{"compound": "monoclinic MoCrC₂S₂", "space_group": "P2/m, no. 10", "method": "GGA-PBE", "N(E) within ~0.2 eV of E_F [states/eV per atom]": 0.547}
{"compound": "monoclinic Ti₈Si₅Ge₃", "space_group": "Pm, no. 6", "method": "LAK", "remark": "doubtful: it includes the strain energy of another functional's geometry", "formation enthalpy [eV/atom]": -0.5}
{"compound": "Hg2ZnTe3", "space_group": "Imm2", "method": "LDA", "remark": "doubtful: it includes the strain energy of another functional's geometry", "formation enthalpy [eV/atom]": -0.2}
{"compound": "orthorhombic Fe₃Co₄Pt₅", "space_group": "Pmmm, no. 47", "method": "EAM (force field)", "shear modulus (VRH average) [GPa]": 56.97, "E_Hill [GPa]": 156.6, "Hill-averaged Poisson ratio": 0.374, "longitudinal acoustic velocity (polycrystalline average) [km s⁻¹]": 4.315, "shear sound speed (polycrystalline) [km s⁻¹]": 1.935, "elastic-constant Debye temperature T_D [K]": 279.7}
{"compound": "tetragonal Ba₂Hf₂N₃F₃", "space_group": "P-4m2, no. 115", "method": "LDA", "calculated smallest direct gap [eV]": 2.124}
{"compound": "orthorhombic Ru₅Pt", "space_group": "Pmmn, no. 59", "system": "+1.5% biaxial (001) strain at constant perpendicular cell length", "method": "r²SCAN", "N(E) within ~0.4 eV of E_F [states/eV per atom]": 0.972, "strain energy per atom [meV/atom]": 14.11, "average of the two in-plane principal stresses (tension taken as positive) [GPa]": 10.78}
{"compound": "trigonal Hf₂GeSiO₈", "space_group": "P3m1, no. 156", "method": "HSE06@PBE", "calculated smallest direct gap [eV]": 5.493}
{"compound": "laffittite (AgHgAsS₃)", "method": "r²SCAN+D3(BJ)", "formation enthalpy [eV/atom]": -0.3}
{"compound": "tetragonal Ru₂NiSi₆", "space_group": "I4/mmm, no. 139", "method": "PET-OMat-S (machine-learned potential)", "elastic modulus C44 [GPa]": 45.23, "Hill-averaged Poisson ratio": 0.413, "longitudinal acoustic velocity (polycrystalline average) [km s⁻¹]": 6.155, "shear sound speed (polycrystalline) [km s⁻¹]": 2.371, "elastic-constant Debye temperature T_D [K]": 327.3}
{"compound": "2H-PbI2", "space_group": "P-3m1", "system": "-2.4% biaxial strain in the (0001) plane", "method": "PBEsol+D3(BJ)", "electron effective mass m* [mₑ]": 0.26}
{"compound": "orthorhombic Ta₃VC₄", "space_group": "Pmmm, no. 47", "method": "PET-OMAD-S (machine-learned potential)", "bulk modulus B_0 [GPa]": 301}
{"compound": "chlorargyrite (silver chloride)", "system": "at 1 gigapascals", "experiment": "AgCl (Fm-3m) at ambient pressure: volume = 21.33 Å³/atom (diffraction)", "method": "r²SCAN+D3(BJ)", "mean atomic volume [Å^3/atom]": 21}
{"compound": "trigonal PbSi₃Ge₄", "space_group": "P3m1, no. 156", "system": "-3% equibiaxial strain in (0001)", "method": "GGA-PBEsol", "remark": "doubtful", "strain energy per atom [meV/atom]": 19.30}
{"compound": "BiGaS2Te", "space_group": "Imm2", "method": "r²SCAN", "calculated smallest direct gap [eV]": 1.525}
{"compound": "trigonal ZrHf₂S₄Se₂", "space_group": "P3m1, no. 156", "system": "+0.5% equibiaxial strain in (0001)", "method": "PBE+D3(BJ)", "out-of-plane strain ε_⊥ for the (0001) orientation [%]": -0.204}
{"compound": "orthorhombic BST50", "space_group": "Pmm2, no. 25", "method": "GGA-PBE", "ΔE relative to the Imm2 configuration [meV/atom]": -2.471}
{"compound": "rhombohedral GaAlO₃", "space_group": "R3m, no. 160", "experiment": "GaAlO3 (alloy, R-3c): band gap = 6.45 eV (film, XPS energy-loss onset)", "method": "LDA", "calculated smallest direct gap [eV]": 1.904}
{"compound": "cubic BaSrHf₂O₆", "space_group": "Fm-3m, no. 225", "system": "-0.5% equibiaxial strain in (111)", "method": "GGA-PBE", "calculated energy gap [eV]": 3.6}
{"compound": "cubic perovskite magnesium titanate", "method": "SevenNet-l3i5+D3(BJ) (machine-learned potential)", "lowest optical phonon frequency at Γ (imaginary shown as negative) [cm-1]": -281.7}
{"compound": "SnMoSe₄", "system": "two-dimensional (2D) nanosheet, ΔL/L_0 = +2.4% along the in-plane direction orthogonal to a shortest lattice vector, other dimensions clamped", "method": "GGA-PBE", "workfunction [eV]": 5.3}
{"compound": "tetragonal K₂CdHgF₆", "space_group": "P4/mmm, no. 123", "system": "at 4.5 gigapascals", "method": "GGA-PBEsol", "mean atomic volume [Å^3/atom]": 17}
{"compound": "tetragonal K₂CoPdF₆", "space_group": "P4/mmm, no. 123", "method": "LDA", "remark": "doubtful: a missing or small moment may come from starting with too little spin, or none", "total magnetic moment per atom [Bohr magnetons per atom]": 0.3}
{"compound": "Ga2AlAs3", "space_group": "Imm2", "system": "+2% biaxial strain in the (001) plane", "method": "GFN1-xTB (tight binding)", "strain energy per atom [meV/atom]": 4.434, "average of the two in-plane principal stresses (tension taken as positive) [GPa]": 1.462}
{"compound": "WMoO₆", "system": "two-dimensional (2D) nanosheet, in-plane strain: -0.75%, biaxial", "method": "revTPSS", "remark": "doubtful", "E_vac − E_CBM [eV]": 7.0}